Simulation summary

When ZnTe [P6422, hexagonal] is calculated with DFT (PBEsol), the average volume per atom is 25.1 Å³/atom. In the lab, ZnTe (F-43m) shows a volume of 28.08 Å³/atom (diffraction).